{"formula": "Mn₃N₄", "sg": "Pnma", "xc": "r2SCAN", "maximum local magnetic moment [μB]": 2.59, "net magnetization [T]": 0.00, "Fermi-level spin polarization magnitude [%]": 0.00, "magnetic energy difference ΔE = E_other − EFM (lowest-energy other order) [meV per magnetic atom]": -94}
{"formula": "Ag₇CuMnGa₇O₈S₈", "sg": "P1", "xc": "r2SCAN", "remark": "the magnetic order is undecided", "maximum local magnetic moment [μB]": 3.33, "net magnetization [T]": 0.08, "magnetic energy difference ΔE = E_other − EFM (lowest-energy other order) [meV per magnetic atom]": 0.0}
{"formula": "V5O9", "sg": "C2/c", "xc": "r2SCAN", "maximum local magnetic moment [μB]": 1.29, "net magnetization [T]": 0.56, "Fermi-level spin polarization magnitude [%]": 100, "magnetic energy difference ΔE = E_other − EFM (lowest-energy other order) [meV per magnetic atom]": 8}
{"formula": "CeNiIn₂", "sg": "Cmcm", "xc": "r2SCAN", "maximum local magnetic moment [μB]": 1.03, "net magnetization [T]": 0.16, "Fermi-level spin polarization magnitude [%]": 0.00, "magnetic energy difference ΔE = E_other − EFM (lowest-energy other order) [meV per magnetic atom]": 4}
{"formula": "CaCuF₄", "sg": "I4/mcm", "xc": "r2SCAN+U", "maximum local magnetic moment [μB]": 0.79, "net magnetization [T]": 0.00, "magnetic energy difference ΔE = E_other − EFM (lowest-energy other order) [meV per magnetic atom]": -1}
{"formula": "Li₂VSiO₅", "sg": "P4/nmm", "xc": "r2SCAN", "maximum local magnetic moment [μB]": 0.70, "net magnetization [T]": 0.00, "magnetic energy difference ΔE = E_other − EFM (lowest-energy other order) [meV per magnetic atom]": -1, "expt.": "ordered moment 0.55 μB (powder, for V, 1.5 K, polarised neutron diffraction)"}
{"formula": "MnV₂(PO₄)₂", "sg": "P2₁/c", "xc": "r2SCAN+U", "maximum local magnetic moment [μB]": 4.27, "net magnetization [T]": 0.00, "magnetic energy difference ΔE = E_other − EFM (lowest-energy other order) [meV per magnetic atom]": -27}
{"formula": "Ac5Si4", "sg": "Pnma", "xc": "r2SCAN", "maximum local magnetic moment [μB]": 0.09, "net magnetization [T]": 0.04, "Fermi-level spin polarization magnitude [%]": 16}
{"formula": "Co₁₂Ni₁₂IrAu₈", "sg": "P3̄", "xc": "r2SCAN", "remark": "the magnetic order is undecided", "maximum local magnetic moment [μB]": 1.99, "net magnetization [T]": 0.87, "Fermi-level spin polarization magnitude [%]": 54, "magnetic energy difference ΔE = E_other − EFM (lowest-energy other order) [meV per magnetic atom]": 0.0}
{"formula": "Zr2FeAl3", "sg": "R-3m", "xc": "r2SCAN", "maximum local magnetic moment [μB]": 2.60, "net magnetization [T]": 0.19, "Fermi-level spin polarization magnitude [%]": 23, "magnetic energy difference ΔE = E_other − EFM (lowest-energy other order) [meV per magnetic atom]": 26}
{"formula": "TcFe₂Pd₅", "sg": "I4/mmm", "xc": "r2SCAN", "maximum local magnetic moment [μB]": 3.48, "net magnetization [T]": 0.00, "Fermi-level spin polarization magnitude [%]": 0.00, "magnetic energy difference ΔE = E_other − EFM (lowest-energy other order) [meV per magnetic atom]": -43}
{"formula": "ZrNbMn2FeSi", "sg": "Cmc21", "xc": "r2SCAN", "maximum local magnetic moment [μB]": 2.44, "net magnetization [T]": 0.00, "Fermi-level spin polarization magnitude [%]": 0.00, "magnetic energy difference ΔE = E_other − EFM (lowest-energy other order) [meV per magnetic atom]": -37}
{"formula": "Co₁₆BeAl₁₅", "sg": "Cmmm", "xc": "r2SCAN", "maximum local magnetic moment [μB]": 0.58, "net magnetization [T]": 0.00, "Fermi-level spin polarization magnitude [%]": 0.00}
{"formula": "AgTa₂O₆", "sg": "Pbcn", "xc": "r2SCAN", "maximum local magnetic moment [μB]": 0.50, "net magnetization [T]": 0.00, "magnetic energy difference ΔE = E_other − EFM (lowest-energy other order) [meV per magnetic atom]": -7}
{"formula": "Ca₄₃Sc₆Al₁₇", "sg": "P1", "xc": "r2SCAN", "maximum local magnetic moment [μB]": 0.45, "net magnetization [T]": 0.00, "Fermi-level spin polarization magnitude [%]": 0.00, "magnetic energy difference ΔE = E_other − EFM (lowest-energy other order) [meV per magnetic atom]": -10}
{"formula": "VSeS", "sg": "Imma", "xc": "r2SCAN", "maximum local magnetic moment [μB]": 1.20, "net magnetization [T]": 0.21, "Fermi-level spin polarization magnitude [%]": 80, "magnetic energy difference ΔE = E_other − EFM (lowest-energy other order) [meV per magnetic atom]": 41}
{"formula": "LaSi", "sg": "Cmcm", "xc": "r2SCAN", "maximum local magnetic moment [μB]": 0.16, "net magnetization [T]": 0.00, "Fermi-level spin polarization magnitude [%]": 0.00, "magnetic energy difference ΔE = E_other − EFM (lowest-energy other order) [meV per magnetic atom]": -14}
{"formula": "Ni3W7O20", "sg": "C2/m", "xc": "r2SCAN", "maximum local magnetic moment [μB]": 1.60, "net magnetization [T]": 0.00, "Fermi-level spin polarization magnitude [%]": 0.00, "magnetic energy difference ΔE = E_other − EFM (lowest-energy other order) [meV per magnetic atom]": -8}
{"formula": "CsCuNpSe2S", "sg": "Cmcm", "xc": "r2SCAN", "remark": "the magnetic order is undecided", "maximum local magnetic moment [μB]": 3.03, "net magnetization [T]": 0.21, "magnetic energy difference ΔE = E_other − EFM (lowest-energy other order) [meV per magnetic atom]": 0.0}
{"formula": "Co11Ni2In", "sg": "P4/nmm", "xc": "r2SCAN", "remark": "the magnetic order is undecided", "maximum local magnetic moment [μB]": 2.01, "net magnetization [T]": 1.49, "Fermi-level spin polarization magnitude [%]": 54, "magnetic energy difference ΔE = E_other − EFM (lowest-energy other order) [meV per magnetic atom]": -1}
{"formula": "MnAl", "sg": "P4/nmm", "xc": "r2SCAN", "maximum local magnetic moment [μB]": 3.19, "net magnetization [T]": 0.00, "Fermi-level spin polarization magnitude [%]": 0.00, "magnetic energy difference ΔE = E_other − EFM (lowest-energy other order) [meV per magnetic atom]": -105, "expt.": "MnAl (L1_0, P4/mmm): saturation magnetisation 0.704 T (298 K); MnAl (τ, P4/mmm): ordered moment 1.94 μB (for Mn)"}
{"formula": "Co3PtCu2", "sg": "P-3m1", "xc": "r2SCAN", "remark": "the magnetic order is undecided", "maximum local magnetic moment [μB]": 2.06, "net magnetization [T]": 0.98, "Fermi-level spin polarization magnitude [%]": 46, "magnetic energy difference ΔE = E_other − EFM (lowest-energy other order) [meV per magnetic atom]": 1}
{"formula": "Co₂NbAl", "sg": "I4/mmm", "xc": "r2SCAN", "maximum local magnetic moment [μB]": 1.24, "net magnetization [T]": 0.45, "Fermi-level spin polarization magnitude [%]": 100, "magnetic energy difference ΔE = E_other − EFM (lowest-energy other order) [meV per magnetic atom]": 73, "expt.": "Co2NbAl (Fm-3m): saturation moment per atom 0.338 μB (at 4.2 or 5 K); Co2NbAl (Fm-3m): ordered moment 0.67 μB (for Co)"}
{"formula": "CsCr₆Te₈", "sg": "P3̄", "xc": "r2SCAN", "maximum local magnetic moment [μB]": 3.55, "net magnetization [T]": 0.60, "Fermi-level spin polarization magnitude [%]": 100, "magnetic energy difference ΔE = E_other − EFM (lowest-energy other order) [meV per magnetic atom]": 72}